Computed values

formula  symmetry  case  theory  remark  E$_{vac}$ − E$_{VBM}$ [eV]  observed
monoclinic scandium oxide fluoride  -  (010) facet, d$_{slab}$ = 7.7 Å  DFT (LDA)  -  4.18  -
LaBiO4  -  (001) film, about 10 Å thick (on the ordered crystal's own axes), with S for the outermost O  HLE16  -  7.26  -
Hg2Zn2S3Te  P3m1  (11-20) surface, 10.1 Å film  HISS  -  5.68  -
zirconium(IV) selenide  R$\bar{3}$m  two-dimensional structure, 2L  N12-SX  -  6.02  ZrSe2 (P-3m1): ionisation energy = 6.12 eV (single crystal, (001) face, photoemission)
Mo$_2$RuTe$_4$  P$\bar{1}$  (010) facet, d$_{slab}$ = 13.9 Å  HSEsol  -  5.05  -
SrGe$_2$As$_2$  -  neutral germanium-site vacancy (VGe) in a sheet, cell size N$_{atoms}$ = 35  DFT-r2SCAN  doubtful  5.08  -
SrCoSeO$_6$  P312  (11$\bar{2}$0) facet, d$_{slab}$ = 7.3 Å  r²SCAN+rVV10  -  6.81  -
Li$_2$ZnSiS$_4$  I$\bar{4}$  (100) facet, d$_{slab}$ = 8.3 Å  DFT-r2SCAN  -  6.46  -
CaSn$_2$Br$_6$  C2/m  two-dimensional structure, 1L nanosheet  DFT-HSE06  -  7.14  -
Ga$_6$PAs$_5$  C2  (100) facet, d$_{slab}$ = 17.9 Å  r²SCAN+SOC  -  5.15  -
AgCuAl$_2$Se$_4$  I$\bar{4}$2m  (100) facet, d$_{slab}$ = 11.2 Å  HISS+SOC  -  6.52  -
zinc tungsten oxide  -  (001)-oriented slab, t$_{film}$ ≈ 8 Å, surface ∥ parent {101}_tet  GAM  -  6.98  -
SrIn$_2$I$_4$  C2/m  (100) facet, d$_{slab}$ = 18.2 Å  PBEsol+D3(BJ)  -  5.73  -
CoAlCl$_6$  -  neutral chlorine-site vacancy (VCl) in a sheet, cell size N$_{atoms}$ = 32  HISS  doubtful: the cells may be in different spin or electronic states, so their differences needn't come from the stated change  8.10  -
Hf$_2$ZrS$_2$Se$_4$  C2/m  two-dimensional structure, 1L nanosheet  vdW-DF-C09  -  5.77  -
beta-germanium(IV) nitride  -  (0001) facet, d$_{slab}$ = 7.7 Å  TM  -  5.96  -
MnZn2N3  Cmc21  (100) surface, 9.4 Å film  DFT-r2SCAN  not the ground state  4.58  -
In$_2$Ga$_4$As$_3$Sb$_3$  P31m  (10$\bar{1}$0) facet, d$_{slab}$ = 12.7 Å  DFT-r2SCAN  -  4.85  -
Ag$_5$F$_4$Br  I4/m  (100) facet, d$_{slab}$ = 3.9 Å  WC  -  5.57  -
ordered In$_{0.6}$Al$_{0.4}$Sb  I$\bar{4}$m2  (100) facet, d$_{slab}$ = 6.8 Å  DFT-HSE06  -  4.99  -
PbAt$_2$  R$\bar{3}$m  two-dimensional structure, 1L nanosheet  DFT-HSE06  -  6.37  -
RbZnP  P$\bar{6}$m2  (11$\bar{2}$0) facet, d$_{slab}$ = 8.1 Å  DFT-PBEsol  -  3.46  -
silver indium diselenide  -  (11$\bar{2}$0)-oriented slab, around 9 Å in thickness, indices relative to the ordered structure's axes, outermost Se exchanged for Te  DFT (LDA)  -  5.35  -
Ga3AlN2P2  R3m  (11-20) surface, 5.3 Å film  DFT-PBEsol  -  5.24  -